PET-OMat-S (machine-learned potential) run on MnMo (space group Cmmm), (010) surface plane, 12.7 Å film finished: surface energy = 2.56 J/m²
r2SCAN+rVV10 run on 2H-SSeW (space group P6₃mc) finished: computed minimum vertical band gap = 1.848 eV [measured: SSeW (alloy, P63/mmc): optical gap = 1.77 eV (1 layer, micro-photoluminescence peak)]